compound, space group, system, experimental value, functional, remark, result
ordered Si0.5Ge0.5, P3m1, at 4.5 GPa, "Si0.5Ge0.5 (diamond-type random alloy, Fd-3m): highest zone-centre phonon 490 cm⁻¹ (film, 300 K, Raman scattering)", Tersoff (force field), without LO-TO splitting, maximum zone-center phonon frequency (no LO-TO splitting) 474 cm^-1
H5KNa2Zn, Immm, -1% (001) biaxial strain, -, WC, -, E_strain 0.587 meV/atom; mean biaxial stress (tension positive) -0.737 GPa
ordered HgS0.8Te0.2, R3m, -, -, r2SCAN, -, formation energy -0.19 eV/atom
In2Al5As6Bi, R3m, -, -, PET-OMAD-S (machine-learned potential), -, lowest zone-center optical phonon frequency (negative if imaginary) 21.49 cm^-1
Ag3BiO6Tl2, C2/m, -, -, r2SCAN, doubtful: the cell and its end members may not have kept one structure, ΔE_mix vs. R-3m AgTlO2 and R-3m AgBiO2 -25.40 meV/atom
Ba2AuP, Fm-3m, -, -, r2SCAN, without LO-TO splitting, maximum zone-center phonon frequency (no LO-TO splitting) 139 cm^-1
VP, Cmcm, -, VP (P63/mmc): volume 13.62 Å³/atom (diffraction), SevenNet-l3i5 (machine-learned potential), doubtful: it relaxed to a cell whose proportions differ from the given one's by over 8%, atomic volume 13.3 Å³/atom
Ca6HfSe7S, I4mm, -, -, LDA, -, formation energy -1.97 eV/atom
CaSeTe3Zn3, R3m, -0.8% (0001) biaxial strain, -, HSE06, -, theoretical smallest valence-to-conduction band gap at the same k-point 2.259 eV
AlBrFI, R3m, -, -, r2SCAN+rVV10, doubtful, hole eff. mass (directional harmonic avg.) 0.492 mₑ
AlPd, Pmmn, -, -, EAM (force field), doubtful: it relaxed to a cell whose proportions differ from the given one's by over 8%, atomic volume 15.7 Å³/atom
HHfN, F-43m, -, -, PBEsol on HSE06 bands + SOC, -, directionally averaged electron mobility at room temperature 149.9 cm² V⁻¹ s⁻¹; p-type carrier mobility at room temperature (orientational average) 46.32 cm² V⁻¹ s⁻¹
Cu2SSc2Te3, C2, +1% (100) biaxial strain, -, PBEsol, -, E_strain 1.302 meV/atom; mean biaxial stress (tension positive) 0.924 GPa
Ru4Ta2W3, P-3m1, -, -, r2SCAN, doubtful, "near-Fermi-level density of states (DOS, window half-width ≈ 0.2 eV) 1.031 states/eV per atom"
CGeSi3Sn5, Cm, -4.5% (001) biaxial strain, -, PET-OMat-S (machine-learned potential), -, atomic volume 24.2 Å³/atom
FrLuS2, P63/mmc, -, -, r2SCAN+SOC, -, formation energy -2.06 eV/atom